Calculated properties

Formula, Space group, System, experiment, Theory, Remark, Result
Cd₂ZnSe₃ (cadmium zinc selenide), #119, -1% biaxial strain in the (001) plane, -, MACE-MPA-0+D3(BJ) (machine-learned potential), -, strain energy 0.625 meV/atom; mean in-plane stress σ∥ (positive = tensile) -0.380 GPa
Co-Pt-Fe compound CoPt₂Fe, #47, -, -, MACE-MPA-0 (machine-learned potential), -, ΔHf -0.17 eV/atom
La₂MnAlO₆ (lanthanum manganese aluminum oxide), #123, at 12 GPa, -, HSE, doubtful, largest on-site spin moment 3.295 μB
fluorite-type LuH2, Fm-3m, -, "a = 5.033 Å (diffraction), density 9.22 g/cm³ (fluorite)", GGA-PBEsol, -, cell length a 4.963 Å; mass density 9.616 g cm⁻³; average distance from each atom to its closest neighbor 2.149 Å
HfO₈Si₂Sn, #6, +3% biaxial strain in the (001) plane, -, GGA-PBEsol, -, cell length a 4.581 Å; cell parameter along the b axis 3.054 Å; lattice constant c 8.823 Å; mass density 6.475 g cm⁻³; average distance from each atom to its closest neighbor 1.869 Å; minimum first-shell distance around Si 1.749 Å
La-In compound LaIn₃, #221, -, -, PET-OMAD-S (machine-learned potential), -, cell volume per atom 26.0 Å^3/atom
Ni₂TiO₅ (nickel titanium oxide), #15, -, -, PBE+U, -, ΔHf -1.81 eV/atom
Ta₂O₅ (tantalum oxide), #65, +3% uniaxial strain along [100], -, PW91, doubtful, electron effective mass 0.42 m_e
MgSnN₂ (magnesium tin nitride), #156, -, "MgSnN2 (alloy, Fm-3m): band gap 2.3 eV", PW91, -, calculated Eg 0.00 eV
Ga₄SSeTe₂, #156, -, -, PBEsol0, -, calculated Eg 1.63 eV
MgHgZnO₃ (magnesium mercury zinc oxide), #156, -, -, GGA-PBEsol, -, B0 114 GPa
Li₃SSbTe₃, #160, -, -, GGA-PBE, -, ΔHf -0.54 eV/atom
monoclinic O₃W, #14, "+2% uniaxial strain along [010], other dimensions held", -, PET-MAD-S 1.6 (machine-learned potential), -, strain energy 1.624 meV/atom; uniaxial normal stress (compression negative) 1.645 GPa
Cd2SSe, P-6m2, +2.4% biaxial strain in the (0001) plane, -, GGA-PBEsol, -, strain energy 8.380 meV/atom; mean in-plane stress σ∥ (positive = tensile) 2.586 GPa
Tl₂MgZnH₆ (thallium magnesium zinc hydride), #225, +2.4% biaxial strain in the (110) plane, -, GGA-PBEsol, -, strain energy 4.114 meV/atom; mean in-plane stress σ∥ (positive = tensile) 2.404 GPa
C₂Ge₃, #8, -0.75% biaxial strain in the (001) plane, -, GFN1-xTB (tight binding), doubtful: it relaxed to a cell whose proportions differ from the given one's by over 8%, calculated Eg 0.00 eV
AlI₃P₃Pt₄Tl, #156, -, -, GGA-PBEsol, -, cell length a 7.338 Å; lattice constant c 5.512 Å; mass density 9.595 g cm⁻³; average distance from each atom to its closest neighbor 2.514 Å; minimum first-shell distance around Tl 2.895 Å; longest Tl–X distance (X = first-shell neighbor) 2.990 Å
ZrBeSi (zirconium beryllium silicide), #194, -1% biaxial strain in the (11-20) plane, -, GGA-PBEsol, -, cell volume per atom 14.0 Å^3/atom
GeIr₃PdSi₃, #6, -, -, SevenNet-l3i5 (machine-learned potential), without LO-TO splitting, ω_max(Γ) 396 cm^-1
As₃Sb, #6, at 0.5 GPa, -, r²SCAN, -, cell volume per atom 24.7 Å^3/atom
K₄ZnP₂ (potassium zinc phosphide), #166, -, volume 34.53 Å³/atom (diffraction), SevenNet-l3i5 (machine-learned potential), -, cell volume per atom 34.9 Å^3/atom
PbSiGe2, P3m1, -, -, PET-OMat-S (machine-learned potential), -, frequency of the lowest Γ-point optical mode (negative values denote imaginary frequencies) 28.79 cm^-1
IrPtNi₂Si₄ (iridium platinum nickel silicide), #6, +1% uniaxial strain along [001], -, r²SCAN, -, longest Ir–X distance (X = first-shell neighbor) 2.861 Å; average strain perpendicular to the loading direction -0.299 %
Co₂PtNiSi₄ (cobalt platinum nickel silicide), #6, -, -, WC, -, density of states within about 0.2 eV of the Fermi energy 0.240 states/eV per atom